{"compound": "Fe2 Rb1 Se2", "space_group": "I4/mmm", "method": "DFT-HSE06", "magnetic moment [μ_B/atom]": 1.4}
{"compound": "LaLuO3", "space_group": "P2/m", "system": "1 + 1 superlattice", "method": "DFT-r2SCAN", "harmonic mean of the directional hole effective masses [m_0]": 1.798}
{"compound": "La2AuZnSiGe", "space_group": "P-6m2", "system": "1 + 1 superlattice", "method": "PET-MAD-S 1.6 (machine-learned potential)", "bulk modulus K [GPa]": 71}
{"compound": "Hg4SrBiAs", "space_group": "R3m", "system": "1 + 1 superlattice", "method": "PET-OMAD-S (machine-learned potential)", "enthalpy of formation [eV/atom]": -0.2}
{"compound": "Cu5 Mn2 Ni5", "space_group": "Pmc2₁", "system": "2 + 2 superlattice", "method": "DFT-r2SCAN", "average distance from Ni to its 12 nearest neighbors [Å]": 2.521}
{"compound": "hcp Nb", "method": "DFT-PBEsol", "density of states within about 0.4 eV of the Fermi energy [states/eV per atom]": 1.320}
{"compound": "Rb2InGaAs2H2", "space_group": "P3m1", "system": "1 + 1 superlattice", "method": "DFT-HSE06", "calculated band gap Eg [eV]": 1.0}
{"compound": "NbPtSi", "space_group": "Pnma", "method": "DFT-r2SCAN", "enthalpy of formation [eV/atom]": -0.9}
{"compound": "inverse Heusler Fe₂CoSi", "space_group": "F4̄3m", "method": "DFT-PBEsol", "calculated band gap Eg [eV]": 0.0}
{"compound": "Hf4 Ni1", "space_group": "I4/mmm", "method": "PET-OMat-S (machine-learned potential)", "mean atomic volume [A^3/atom]": 20}
{"compound": "hcp Ni", "space_group": "P6₃/mmc", "method": "DFT-PBEsol", "magnetic moment [μ_B/atom]": 0.6, "experiment": "Ni (fcc, Fm-3m): saturation moment per atom = 0.6 μB"}
{"compound": "As1 Ni2 Se2", "system": "sheet", "method": "DFT-r2SCAN", "density of states within about 0.2 eV of the Fermi energy [states/eV per atom]": 0.451}
{"compound": "Ca2 Ge1 N2 Rh2 Si1", "space_group": "P2₁/m", "system": "2 + 2 superlattice", "method": "DFT-r2SCAN", "crystallographic density Dx [g/cm^3]": 5.356, "⟨dNN⟩ [Å]": 2.032, "a-axis length [Å]": 7.785, "lattice parameter b [Å]": 3.894, "length of lattice vector c [Å]": 8.482, "∠(a, c) of the conventional cell [degrees]": 90.05}
{"compound": "Ca2 Cu2 La1 Sc1 Se6", "space_group": "Pm", "system": "1 + 1 superlattice", "method": "DFT-r2SCAN", "mean atomic volume [A^3/atom]": 24}
{"compound": "SrCo2Ga", "space_group": "Pmmn", "method": "MACE-MPA-0 (machine-learned potential)", "bulk modulus K [GPa]": 48}
{"compound": "PtAg3", "space_group": "Pm-3m", "method": "vdW-DF2", "density of states within about 0.4 eV of the Fermi energy [states/eV per atom]": 0.292}
{"compound": "C1 Hg1 N2", "space_group": "R3̄m", "method": "DFT-r2SCAN", "mean atomic volume [A^3/atom]": 14, "experiment": "C1 Hg1 N2 (P21/c): volume = 15.25 Å³/atom (diffraction)"}
{"compound": "Ta2 Ti1 W1", "space_group": "P4/mmm", "method": "DFT (LDA)", "remark": "doubtful: it includes the strain energy of another functional's geometry", "enthalpy of formation [eV/atom]": 0.0}
{"compound": "As1 Cu3 K1 P1 Rb2", "space_group": "R3m", "method": "TPSSh", "calculated band gap Eg [eV]": 2.0}
{"compound": "Zr4TeSSe6", "space_group": "Pm", "method": "rev-vdW-DF2", "mean atomic volume [A^3/atom]": 26}
{"compound": "Hf2 N2 Ti1 Zr1", "space_group": "Pm", "system": "1 + 1 superlattice", "method": "DFT (LDA)", "density of states within about 0.4 eV of the Fermi energy [states/eV per atom]": 0.767}
{"compound": "Fe1 Ga2 Ir4 Zn1", "space_group": "P4/mmm", "method": "DFT (LDA)", "aggregate compressional wave velocity VP [km/s]": 5.007, "transverse acoustic velocity vT in polycrystalline form [km/s]": 2.528, "Debye temperature from elastic constants [K]": 357.5}
{"compound": "Hf1 S4 Sn1", "space_group": "C2/m", "method": "r²SCAN+D3(BJ)", "average distance from Hf to its 6 nearest neighbors [Å]": 2.550}
{"compound": "ordered Zr₂Si₀.₅Ge₀.₅", "space_group": "P4/nbm", "system": "1 + 1 superlattice", "method": "DFT-PBEsol", "mean atomic volume [A^3/atom]": 19}
{"compound": "Ba1 H2 Mg2 P2 Sr1", "space_group": "P3m1", "system": "1 + 1 superlattice", "method": "DFT-PBEsol", "bulk modulus K [GPa]": 45}
{"compound": "trigonal BaSi₂", "space_group": "P3̄m1", "method": "DFT-HSE06", "remark": "doubtful: it includes the strain energy of another functional's geometry", "enthalpy of formation [eV/atom]": -0.4, "experiment": "BaSi2 (Pnma): formation enthalpy = -140 kJ/mol (powder, Knudsen effusion vapour pressures)"}
{"compound": "Ba1 Se4 Sr1 Te2", "space_group": "P2₁", "system": "2 + 2 superlattice", "method": "MACE-MPA-0 (machine-learned potential)", "enthalpy of formation [eV/atom]": -1.0}
{"compound": "Ag1 Ti2 Zr2", "space_group": "Cmme", "system": "2 + 2 superlattice", "method": "DFT-r2SCAN", "crystallographic density Dx [g/cm^3]": 6.537, "⟨dNN⟩ [Å]": 2.865, "a-axis length [Å]": 4.369, "lattice parameter b [Å]": 20.26, "length of lattice vector c [Å]": 8.862, "average distance from Zr to its 12 nearest neighbors [Å]": 3.114}
{"compound": "CeSnO4", "space_group": "R-3m", "system": "1 + 1 superlattice", "method": "DFT-PBEsol", "bulk modulus K [GPa]": 193}
{"compound": "Co3 Pt1", "space_group": "I4/mmm", "method": "DFT-HSE06", "remark": "doubtful: it includes the strain energy of another functional's geometry", "enthalpy of formation [eV/atom]": -0.2}
{"compound": "Ag2 Al1 Cl6 Fe1 I2", "space_group": "P1", "system": "1 + 1 superlattice", "method": "DFT-r2SCAN", "remark": "doubtful", "harmonic mean of the directional hole effective masses [m_0]": 1.905}
{"compound": "Ca2 Cd1 S2 Se2 Zn1", "space_group": "Pmm2", "system": "1 + 1 superlattice", "method": "DFT-HSE06", "calculated band gap Eg [eV]": 2.7}